First-principles data

r2SCANh gives CaSiP2 [Fdd2] a calculated smallest direct gap of 2.15 eV, a ρ of 2.48 g/cm³ and an E_hull (compound itself excluded from the hull) of 17 meV/atom. DFT-PBEsol predicts that ε-Cu3Sb [Pmmn] has an E_f of 0.1 eV/atom. As measured, Cu3Sb (phase not stated) has a formation enthalpy of -2.5 kcal/mol (298 K). r2SCAN+rVV10 predicts that the InSnNb2S4 (010) surface [Pmm2] has a γ_surf of 0.6 J/m2. DFT-r2SCAN predicts that CuSbF6 [R-3] has a V/N of 15 Å³ per atom. DFT-HSE06 gives SrMo4Re2Se8 [P-1] a calculated energy band gap of 1.7 eV. DFT-HSE06 predicts that LiZnScO3 [Pnma] has a calculated energy band gap of 4.7 eV. vdW-DF3-opt2 gives TaWS [P4/nmm] a calculated energy band gap of 0.0 eV. DFT-r2SCAN predicts that Sc2RuGe2 [C2/m] has an E_f of -0.8 eV/atom. DFT-r2SCAN predicts that Sc2CSe [P63/mmc] has a shear modulus of 88 GPa and a tensile modulus of 213 GPa. DFT-r2SCAN gives LiCdZn7GaSe2S8 [P21] a net spin moment of 0.0 Bohr magnetons per atom. DFT-r2SCAN predicts that the (113) surface of Ti2CoAl3 [P-4m2] has a γ_surf of 1.8 J/m2. DFT-HSE06 gives Mg3W2N6 [C2/m] a calculated smallest direct gap of 2.08 eV. DFT-r2SCAN predicts that ScHf2InN [P4/mmm] has a net spin moment of 0.0 Bohr magnetons per atom. r2SCAN+rVV10 gives LiMgMnIn12Ga2As16 [Fmm2] a V/N of 26 Å³ per atom. DFT-HSE06 gives ordered Cd0.5Zn0.5I2 [P-3m1] a calculated energy band gap of 1.2 eV. r2SCAN+rVV10 gives CsAlWSi2N5 [P1] a V/N of 21 Å³ per atom. DFT-r2SCAN predicts that ordered Ni4Ga0.5Al0.5 [P63/mmc] has a shear modulus of 84 GPa and a tensile modulus of 222 GPa. r2SCAN+rVV10 predicts that Cs5La2Th10Ga30 [P6/mmm] has a shear modulus of 20 GPa and a tensile modulus of 46 GPa. DFT-r2SCAN predicts that Ca2Sc3Ge4 [Pnma] has a bulk elastic modulus of 72 GPa. DFT-r2SCAN gives NaAlB4 [P6/mmm] a V/N of 10 Å³ per atom. DFT-HSE06 predicts that (CH4)(S8) [P2] has a calculated energy band gap of 3.0 eV. DFT-HSE06 predicts that Mg6Hf9N16 [C2/m] has a calculated smallest direct gap of 2.25 eV, a ρ of 9.10 g/cm³ and an E_hull (compound itself excluded from the hull) of 7 meV/atom. r2SCAN+rVV10 predicts that the Be3ReO2(OH)N2 (001) surface [Pm] has a γ_surf of 0.8 J/m2. r2SCAN+U predicts that Mn5O8 [C2/m] has an E_f of -2.0 eV/atom. DFT-r2SCAN gives MgTi3Fe2Zn [Cmmm] a ρ of 5.42 g/cm³, an E_hull (compound itself excluded from the hull) of 86 meV/atom, a cohesive energy (E_coh) of 3.92 eV/atom and a density of states at the Fermi level of 0.59 per eV per atom. r2SCAN+rVV10 gives CsCuSe2 [Cmcm] a ρ of 4.07 g/cm³ and a cohesive energy (E_coh) of 3.24 eV/atom. DFT-r2SCAN gives a neutral oxygen-site vacancy (VO) in Al2Cr3O12 (aluminium chromate) [P21/c] a total magnetic moment change ΔM upon vacancy formation of 0.00 μ_B. r2SCANh gives NaCa5Cu6P5Te [Cm] a net spin moment of 0.0 Bohr magnetons per atom. DFT-r2SCAN gives Ca2GeO4 (dicalcium germanate) [Pnma] a V/N of 14 Å³ per atom. In the lab, Ca2GeO4 (Pnma) shows a volume of 14.46 Å³/atom (295 K, diffraction). DFT-r2SCAN gives YMg3BeB27 [Cm] a V/N of 8 Å³ per atom. DFT-r2SCAN gives NaBe4P3 [Cmcm] a ρ of 2.28 g/cm³, an E_hull (compound itself excluded from the hull) of -21 meV/atom and a cohesive energy (E_coh) of 3.75 eV/atom. r2SCAN+rVV10 gives ScSb2 [P4/nmm] a ρ of 6.13 g/cm³, an E_hull (compound itself excluded from the hull) of 137 meV/atom, a cohesive energy (E_coh) of 3.88 eV/atom and a density of states at the Fermi level of 0.24 per eV per atom.